Compound	Symmetry	Case	Theory	Remark	Result	expt.
Hf2SnSTe4Se	P1, No. 1	-	rev-vdW-DF2	doubtful: it includes the strain energy of another functional's geometry	formation enthalpy -0.76 eV atom⁻¹	-
La2SeO5	Aem2, No. 39	-	r2SCAN+D3(BJ)	-	atomic volume 16.5 Å³/atom	-
YScPt4Zn6	Immm, No. 71	-	MACE-MPA-0 (machine-learned potential)	-	atomic volume 17.0 Å³/atom	-
CoSn2 (cobalt distannide)	I4/mcm, No. 140	-	SG4	-	atomic volume 17.7 Å³/atom	volume 18.42 Å³/atom (diffraction)
PbGeTe4	I422	-	rMS-RPBEl	-	average DOS within approximately ±0.4 eV of the Fermi level 0.252 states/eV per atom	-
NiSe6Br2	P-1, No. 2	-	DFT-HSE06	-	calculated energy gap 1.78 eV	-
Li2AlIrO4	P2/m, No. 10	-	DFT-PBEsol	doubtful	directionally averaged hole effective mass (harmonic mean) 3.806 mₑ	-
NaGaSTe	Cc, No. 9	-	DFT-HSE06	-	calculated E_g (direct) 2.928 eV; G_H 11.31 GPa; Young's modulus E in the Hill approximation 30.04 GPa; ν_H 0.328; longitudinal wave speed c_L in a polycrystal 3.440 km/s; isotropic aggregate V_S 1.739 km/s	-
CsKPdICl3	Pm, No. 6	-	HISS	-	isotropic aggregate V_S 1.314 km/s; Debye temperature from elastic constants 131.5 K	-
MoPt4	I4/m	+1% biaxial strain in the (001) plane	DFT-r2SCAN	-	average DOS within approximately ±0.2 eV of the Fermi level 0.874 states/eV per atom; energy relative to the unstrained structure 3.416 meV/atom; average in-plane normal stress (+ tensile, − compressive) 3.532 GPa	-
TlCu3Se2	C2/m	-	DFT-HSE06	-	atomic volume 20.3 Å³/atom	-
WRh2	Cmcm, No. 63	-	DFT (LDA)	-	formation enthalpy -0.24 eV atom⁻¹	-
CdAt3	C2, No. 5	-	DFT-PBEsol	-	formation enthalpy -0.50 eV atom⁻¹	-
Mg3BN3 (magnesium boronitride)	P4/mmm, No. 123	-	vdW-DF-cx	without LO-TO splitting	highest-frequency Γ mode without LO–TO splitting 1723 cm⁻¹	-
ZnGa2SnN4	I-4, No. 82	-	PET-OMAD-S (machine-learned potential)	-	formation enthalpy -0.34 eV atom⁻¹	-
DyMn2Si2	I4/mmm, No. 139	-	WC	-	average DOS within approximately ±0.2 eV of the Fermi level 4.159 states/eV per atom; near-E_F spin polarization -68.82 %; maximum spin magnetic moment on a single atom 4.812 μ_B	-
BaPdAgGa	R3m, No. 160	-	DFT-r2SCAN	without LO-TO splitting	highest-frequency Γ mode without LO–TO splitting 172 cm⁻¹	-
Hf2ZrTiN4	Pmm2	-	DFT-PBEsol	-	lowest zone-centre optic mode frequency (negative when imaginary) 117.3 cm⁻¹; EPC constant λ 0.759; electronic MFP λ_e (T = 300 K) 4.363 nm	-
TiIrRhSn	I-4m2, No. 119	-	DFT-r2SCAN	-	average DOS within approximately ±0.4 eV of the Fermi level 0.451 states/eV per atom; highest Gamma-point phonon wavenumber of the calculated cell 304.0 cm⁻¹; mixing enthalpy with respect to I4/mmm TiRh2Sn and I4/mmm TiIr2Sn -10.09 meV/atom	-
montroydite (mercury monoxide)	-	shear strain of +1.12% between the [100] and [001] directions	HSE06+D3	-	lowest zone-centre optic mode frequency (negative when imaginary) 36.66 cm⁻¹	-
TaNbRh4Al6	I4/mmm, No. 139	-	PET-OMat-S (machine-learned potential)	-	formation enthalpy -0.80 eV atom⁻¹	-
WNi4	I4/mmm, No. 139	-	DFT-r2SCAN	-	calculated density 11.93 g/cm³; avg. NN distance r_NN 2.479 Å; a-axis lattice constant 2.582 Å; lattice constant c 17.48 Å; average of the 12 shortest interatomic distances from the Ni site 2.530 Å	-
Ca4P2ClBr	P2/m, No. 10	-	PET-OMAD-S+D3(BJ) (machine-learned potential)	without LO-TO splitting	highest-frequency Γ mode without LO–TO splitting 309 cm⁻¹	-
beta-PdCu	-	-	PET-OMAD-S (machine-learned potential)	-	atomic volume 13.0 Å³/atom	volume 13.34 Å³/atom (diffraction)
Li2MgZnBi2	P-4m2, No. 115	-	DFT-PBEsol	without LO-TO splitting	highest-frequency Γ mode without LO–TO splitting 322 cm⁻¹	-
TiMo3S4Te4	P3m1	-	rVV10	-	formation enthalpy -0.60 eV atom⁻¹	-
LiSr2CuO4	P4/mmm, No. 123	-	M11-L	-	directionally averaged hole effective mass (harmonic mean) 1.109 mₑ	-
Mg2CdZnS4	P-4m2, No. 115	-	DFT-r2SCAN	doubtful	directionally averaged hole effective mass (harmonic mean) 0.591 mₑ	-
Cs4RbCuO2S	P4/mmm, No. 123	-	DFT-PBEsol	-	bulk modulus B 23 GPa	-
Y4CuIr3	Im-3m	-	DFT-PBEsol	-	average DOS within approximately ±0.4 eV of the Fermi level 0.497 states/eV per atom; highest Gamma-point phonon wavenumber of the calculated cell 200.9 cm⁻¹; mixing enthalpy with respect to Pm-3m YIr and Pm-3m YCu -30.94 meV/atom	-
Ag2In2Sb	P-3m1, No. 164	-	DFT (LDA)	-	average DOS within approximately ±0.2 eV of the Fermi level 0.462 states/eV per atom	-
B1 indium monoarsenide	-	-1.5% strain applied along the [110] axis	DFT-HSE06	-	lowest zone-centre optic mode frequency (negative when imaginary) 105.9 cm⁻¹	-